{"compound": "Si7 Ta6 W1", "space_group": "C2/m", "method": "GGA-PBEsol", "calculated energy gap [eV]": 0.0}
{"compound": "Ca2 O5 Zn3", "space_group": "Immm", "system": "at 4 GPa", "method": "GGA-PBE", "maximum first-shell bond length around oxygen [Å]": 2.091, "volume change [%]": -3.449}
{"compound": "ScCu2InS4", "space_group": "I-4", "system": "-0.75% biaxial strain in the (100) plane", "method": "GGA-PBEsol", "c-axis lattice parameter [Å]": 11.02, "density ρ [g/cm³]": 4.203, "average nearest-neighbour interatomic distance [Å]": 2.330, "shortest center-to-vertex distance in the S coordination polyhedron [Å]": 2.287, "maximum first-shell bond length around sulfur [Å]": 2.472, "strain perpendicular to the (100) plane [%]": 1.149}
{"compound": "Al1 Mn1 Pt2", "space_group": "Fm-3m", "method": "rSCAN", "magnetization M [μ_B/atom]": 1.1}
{"compound": "Cs2MnSnTe4", "space_group": "Fddd", "system": "+3.6% uniaxial strain along [010], other dimensions held", "method": "GGA-PBE", "m_h* (harmonic average over directions) [m₀]": 0.412, "highest spin magnetic moment among all atomic sites [Bohr magnetons]": 4.194, "ΔE vs. the undeformed cell [meV atom⁻¹]": 1.834, "tension-positive uniaxial stress [GPa]": 0.386}
{"compound": "Al1 N2 Y1", "space_group": "P-6m2", "method": "GGA-PBE", "softest optical mode frequency at q = 0 (negative if unstable) [cm^-1]": -353.8}
{"compound": "In1 Sb1 Se3", "system": "2D sheet", "method": "GGA-PBE", "m_h* (harmonic average over directions) [m₀]": 0.389}
{"compound": "Ga1 In2 N4 Sc1", "space_group": "I-4", "system": "+0.8% biaxial strain in the (100) plane", "method": "GGA-PBEsol", "c-axis lattice parameter [Å]": 9.752, "density ρ [g/cm³]": 5.886, "average nearest-neighbour interatomic distance [Å]": 2.031, "shortest center-to-vertex distance in the In coordination polyhedron [Å]": 2.159, "maximum first-shell bond length around indium [Å]": 2.173, "strain perpendicular to the (100) plane [%]": -1.109}
{"compound": "L21 Ru₂FeSn", "method": "GGA-PBEsol", "atomic volume [Å³ per atom]": 15, "experiment": "volume 14.91 Å³/atom (diffraction)"}
{"compound": "B1 In1 N1 Sb1", "space_group": "R3m", "method": "SCAN", "calculated energy gap [eV]": 0.0}
{"compound": "Nb2 O9 Pb3 Zr1", "space_group": "Cm", "method": "GGA-PBEsol", "remark": "without LO-TO splitting", "top zone-centre optical mode [cm^-1]": 705}
{"compound": "Hf1 O6 Ta1 Ti1", "space_group": "Imm2", "method": "r2SCAN meta-GGA", "density ρ [g/cm³]": 9.147, "average nearest-neighbour interatomic distance [Å]": 2.109, "mean Ta-site bond distance (CN = 8) [Å]": 2.110}